We ran GGA-PBEsol on Rb2O (space group Fm-3m) (on the lattice of K2O) and found that its B0 is 57 GPa.

When AgLiWO4 (space group I-4) is calculated with GW (G0W0 from HSE06), the calculated lowest direct bandgap is 5.798 eV.

We ran LDA on PbSnGePAs (space group P1) and found that its V/N is 25.0 Å^3/atom.

We ran r2SCAN+SOC on Zr2Au4Ag3 (space group C2/m) (remark: doubtful: it includes the strain energy of another functional's geometry) and found that its formation enthalpy is -0.35 eV atom⁻¹.

When cubic perovskite calcium titanate is calculated with WC, the calculated electronic band gap is 1.89 eV. Measurements on CaTiO3 (Pnma) find a band gap of 3.49 eV.

When PtCo2NiGe4 (space group Pm) is calculated with WC, the calculated electronic band gap is 0.00 eV.

We ran SevenNet-0 (machine-learned potential) on In4BPAs4 (space group Imm2) and found that its frequency of the lowest Γ-point optical mode (negative values denote imaginary frequencies) is 33.72 cm^-1.

When InGaO3 (space group Cmc2_1) (biaxially strained by +2% in the (010) plane) is calculated with rev-vdW-DF2, the me* is 0.19 m0.

When FeCo (space group R-3m) (same cell size and shape as FePt) is calculated with GGA-PBEsol, the orbital contribution to the magnetic moment of the most magnetic element is 0.078 μ_B.

We ran GFN1-xTB (tight binding) on a sheet of NbS2 (+1% uniaxial strain in its plane, at right angles to a shortest lattice vector) and found that its calculated electronic band gap is 0.00 eV.

When KGdSSe (space group R3m) (same cell size and shape as KLaSSe) is calculated with HSE, the maximum local spin moment is 6.869 μ_B.

We ran PET-OMat-S (machine-learned potential) on CdTiCl6 (space group R-3) and found that its V/N is 25.0 Å^3/atom.

We ran GGA-PBEsol on CsGeO6Cl (space group P312) and found that its B0 is 66 GPa.

When PbIn2Se2Te2 (space group I-4m2) is calculated with r²SCAN, the formation enthalpy is -0.37 eV atom⁻¹.

We ran PBEsol+DMFT on RhPtNiGa (space group F-43m) (biaxially strained by +2.25% in the (110) plane) and found that its maximum dynamically screened moment of a d shell in the paramagnetic state is 0.669 μ_B, its instantaneous d-shell moment (maximum over sites) is 1.182 μ_B and its quasi-particle mass in units of the bare band mass is 2.257.

When 6H-zinc sulfide (-1.5% uniaxial deformation along [11-20]) is calculated with r²SCAN, the V/N is 19.4 Å^3/atom. Measurements on unstrained ZnS (4-layer polytype, P63mc) find a volume of 19.81 Å³/atom (diffraction).